Simulation summary

Task: estimate the DFT-LDA result for the (100) face of Zn3HgBe2S6 (space group No. 5) (16.7-Å-thick slab).
Answer: calculated band gap 1.98 eV

Task: estimate the DFT (PBEsol) result for the (010) surface of Ga4AlP3Sb2 (space group Cm) (4.0 Å film).
Answer: calculated band gap 1.53 eV

Task: estimate the HSEsol result for the (001) face of MgCa2O3 (space group No. 71) (14.6-Å-thick slab).
Answer: calculated band gap 3.23 eV

Q: What does rVV10 give for ordered MoSe1.6Te0.4 (space group No. 8)?
A: The calculated band gap is 0.77 eV.

In experiments on bulk TaYN2O (alloy, Pnma), the band gap is 2.1 eV (diffuse reflectance).
Task: estimate the hybrid DFT (HSE06) result for the (010) face of TaYN2O (space group No. 26) (12.2-Å-thick slab).
Answer: calculated band gap 3.18 eV

Task: estimate the PBEsol+D3(BJ) result for Sr4Ba4Si3Ge (space group No. 215).
Answer: calculated band gap 0.39 eV

Task: estimate the BEEF-vdW result for the (001) surface of Co2PtNi8 (space group C2/m) (10.7 Å film).
Answer: calculated band gap 0.00 eV

Task: estimate the BEEF-vdW result for the (101) face of AuIr2Si2 (space group No. 139) (3.5-Å-thick slab).
Answer: calculated band gap 0.00 eV

Task: estimate the hybrid DFT (HSE06) result for the (100) face of VTi2O4 (space group No. 43) (4.7-Å-thick slab) (remark: doubtful).
Answer: calculated band gap 0.64 eV

Q: What does hybrid DFT (HSE06) give for the (010) surface of ZrCuGa (space group Pnma) (8.3 Å film)?
A: The calculated band gap is 0.00 eV.

Task: estimate the hybrid DFT (HSE06) result for InMg2PN4 (space group No. 31).
Answer: calculated band gap 3.25 eV

Task: estimate the DFT-LDA result for the (110) face of Pt3Fe2Mo (space group No. 123) (3.8-Å-thick slab).
Answer: calculated band gap 0.00 eV

Task: estimate the r2SCAN+D3(BJ) result for an atomically thin sheet of Ga2InTe3 (space group No. 8) (layer number N = 1).
Answer: calculated band gap 1.75 eV

Task: estimate the DFT (r2SCAN) result for TiRu4Rh3 (space group No. 25).
Answer: calculated band gap 0.00 eV

When bulk Ag2GeS3 (Cmc21) is measured, the band gap is 2.04 eV (powder, UV-vis diffuse reflectance).
Task: estimate the DFT-LDA result for the (100) face of Ag2GeS3 (space group No. 44) (7.6-Å-thick slab).
Answer: calculated band gap 1.35 eV

Q: What does HSEsol give for Pb8Se5STe2 (space group No. 22) (remark: doubtful: the cell's symmetry or starting geometry may have kept it from a lower structure)?
A: The calculated band gap is 0.57 eV.